| Formula | Symmetry | System | Method | Remark | Result | experiment |
|---|---|---|---|---|---|---|
| roquesite (copper indium sulfide) | - | - | DFT-PBEsol | - | average volume per atom 20.8 A^3/atom | volume = 21.20 Å³/atom (diffraction) |
| Ag2MgSiS4 | Pmn21 | on the lattice of Ag2CdSiS4 | DFT-PBEsol | - | hole effective mass mh* harmonically averaged over directions 1.004 m0 | - |
| V2ZnMg3O8 | #166 | +2.4% uniaxial strain along [0001] | MACE-MPA-0 (machine-learned potential) | - | average volume per atom 11.0 A^3/atom | - |
| Ga3B5N6Sb2 | Pm | - | DFT-PBEsol | doubtful: the cells may differ in a second way, such as a distortion that only some of them made, so their differences needn't come from the stated change | average volume per atom 13.1 A^3/atom | - |
| IrRuNb2O8 | #44 | +1% biaxial strain in the (001) plane | TPSS | - | electronic density of states near the Fermi level (within about 0.4 eV) 0.244 states/eV per atom; DOS spin polarization near EF -30.74 %; maximum local spin moment 0.633 μB | - |
| WHfSi2C4 | #156 | P3m1 order with 40% unlike pairs | DFT-PBEsol | - | average volume per atom 12.3 A^3/atom | - |
| Sc6Ga2N | Fm-3m | - | DFT (r2SCAN) | - | lattice constant a 8.775 Å; density 4.160 g/cm3; average nearest-neighbour interatomic distance 2.369 Å | - |
| Ba3Sb2P | #189 | - | TM | - | hole effective mass mh* harmonically averaged over directions 0.601 m0 | - |
| ScMnGe | Pnma | - | DFT-PBEsol | - | net magnetization 0.00 μB per atom | - |
| AlGa3Ta4 | #25 | +1.5% uniaxial strain along [001], other dimensions held | hybrid DFT (HSE06) | - | calculated band gap Eg 0.00 eV | - |
| Sn2Ba7Li2P12O40 | #2 | - | evGW0@r2SCAN | - | calculated band gap Eg 6.88 eV | - |
| Cu8Mo | #139 | - | DFT-PBEsol | - | electronic density of states near the Fermi level (within about 0.2 eV) 0.495 states/eV per atom | - |
| Sn3Cu12Sb | #42 | - | SOGGA | - | electronic density of states near the Fermi level (within about 0.4 eV) 0.253 states/eV per atom | - |
| Hf3Se4Te2 | #12 | - | DFT (LDA) | - | electronic density of states near the Fermi level (within about 0.2 eV) 0.129 states/eV per atom | - |
| In5Ag | #123 | - | hybrid DFT (HSE06) | doubtful: it includes the strain energy of another functional's geometry | E_form 0.01 eV/atom | - |
| In2Li2Te3S | #5 | - | PET-OMAD-S (machine-learned potential) | - | B0 28 GPa | - |